Simulation summary

## La$_{3}$NS$_{3}$ (space group Pnma)
evGW0 from r2SCAN results
E$_{g}$^dir (evGW₀): 2.50 eV

## GeSb$_{2}$Se$_{4}$ (space group R-3m)
evGW0 from r2SCAN results
E$_{g}$^dir (evGW₀): 0.51 eV

## SrAg2SiS4 (space group I222)
evGW0 from r2SCAN results
E$_{g}$^dir (evGW₀): 2.58 eV

## hexagonal lanthanum oxide (space group P-3m1)
evGW0 from r2SCAN results
E$_{g}$^dir (evGW₀): 6.25 eV
expt.: La2O3 (C-form, Ia-3): optical gap 5.6 eV (film, onset of strong absorption, UV absorption edge)

## Si2(CN2)N2 (space group Aea2)
evGW0 from r2SCAN results
E$_{g}$^dir (evGW₀): 7.42 eV

## HgCd$_{4}$Te$_{5}$ (space group R3m)
evGW0 from r2SCAN results
E$_{g}$^dir (evGW₀): 1.16 eV
expt.: HgCd4Te5 (alloy, F-43m): band gap 1.05 eV (300 K, optical transmission)

## chalcopyrite cadmium tin phosphide (space group I-42d)
evGW0 from r2SCAN results
E$_{g}$^dir (evGW₀): 1.17 eV
expt.: band gap 1.2 eV

## pyrochlore yttrium dititanate
evGW0 from r2SCAN results
E$_{g}$^dir (evGW₀): 5.29 eV

## CaGa2O4 (space group Pna21)
evGW0 from r2SCAN results
E$_{g}$^dir (evGW₀): 6.08 eV

## BaGeTeO$_{6}$ (space group P-6c2)
evGW0 from r2SCAN results
E$_{g}$^dir (evGW₀): 6.49 eV

## In3AlAs4 (space group P-43m)
evGW0 from r2SCAN results
E$_{g}$^dir (evGW₀): 1.16 eV

## chalcopyrite magnesium silicon arsenide
evGW0 from r2SCAN results
E$_{g}$^dir (evGW₀): 2.18 eV
expt.: optical gap 1.83 eV (at an unstated temperature)